Crystal; Space group; System; Theory; Calculated band gap [eV]; measured
PtS; P42/mmc; -0.75% biaxial strain in the (001) plane; WC; 0.38; unstrained PtS (P42/mmc): optical gap 1.4 eV (at an unstated temperature, by diffuse reflectance)
C2H3N; Cmc21; at 3 GPa; HSE06+D3; 7.56; -